Lattice constant c: calculated and measured

natrotantite (Na2Ta4O11)
- expt.: 36.609 Å (natrotantite)
- expt.: 36.56 Å (293 K, diffraction)
- expt.: 36.619 Å (diffraction)
- expt.: 36.659 Å (hexagonal)
- calculated, r2SCAN meta-GGA: 36.7 Å
- calculated, BEEF-vdW: 36.96 Å
- calculated, HSE06 hybrid DFT: 36.63 Å
- calculated, DFT (PBEsol): 36.74 Å
- calculated, PBE0: 36.67 Å
- calculated, DFT (PBE): 36.99 Å
- calculated, DFT-LDA: 36.5 Å
- calculated, r2SCANh: 36.6 Å

YFe2Ge2 (I4/mmm)
- expt.: 10.463 Å (ThCr2Si2-type tetragonal, X-ray powder diffraction refinement)
- expt.: 10.43 Å (polycrystal, powder X-ray diffraction)
- calculated, r2SCAN meta-GGA: 10.87 Å
- calculated, DFT (PBEsol): 9.941 Å

Zn4InFeO7 (P63/mmc)
- expt.: 32.99 Å ((1,4)-type)
- calculated, PBE+U: 33.48 Å

Ba3MnN3 (P63/m)
- expt.: 5.586 Å
- calculated, r2SCAN meta-GGA: 5.504 Å

CaMnSi (P4/nmm)
- expt.: 7.121 Å (powder, neutron diffraction at low temperature)
- expt.: 7.143 Å (diffraction)
- expt.: 7.149 Å (300 K, powder X-ray diffraction)
- calculated, DFT (PBEsol): 7.544 Å
- calculated, DFT (PBE): 7.745 Å

RbSn2Br5 (I4/mcm)
- expt.: 14.735 Å (tetragonal, (NH4)Pb2Br5 type, 295 K, neutron powder diffraction)
- calculated, PBE0: 15.31 Å
- calculated, HSEsol: 14.92 Å
- calculated, HSE06 hybrid DFT: 15.36 Å
- calculated, r2SCAN meta-GGA: 15.02 Å
- calculated, DFT (PBE): 15.48 Å
- calculated, BEEF-vdW: 15.32 Å
- calculated, DFT (PBEsol): 14.82 Å
- calculated, r2SCAN+D3: 14.72 Å

stillwellite-type SrBPO5
- expt.: 6.87 Å (trigonal)
- calculated, HSE06 hybrid DFT: 6.836 Å
- calculated, r2SCAN meta-GGA: 6.83 Å

BaCdGe (P63/mmc)
- expt.: 9.402 Å (diffraction)
- calculated, r2SCAN meta-GGA: 9.601 Å

Mg3Au (P63cm)
- expt.: 8.488 Å
- calculated, r2SCAN meta-GGA: 8.519 Å

Tl3CoCl5 (I4/mcm)
- expt.: 14.5 Å (Cs3CoCl5 type, powder, X-ray diffraction)
- expt.: 14.497 Å (diffraction)
- calculated, r2SCAN meta-GGA: 14.49 Å

NaCeSe2 (R-3m)
- expt.: 20.76 Å (NaFeO2 type)
- calculated, DFT (PBEsol): 20.58 Å

Ti5Te4 (I4/m)
- expt.: 3.77 Å (Te4Ti5 type)
- expt.: 3.772 Å (tetragonal)
- calculated, r2SCAN meta-GGA: 3.757 Å
- calculated, DFT (PBEsol): 3.658 Å
- calculated, DFT (PBE): 3.722 Å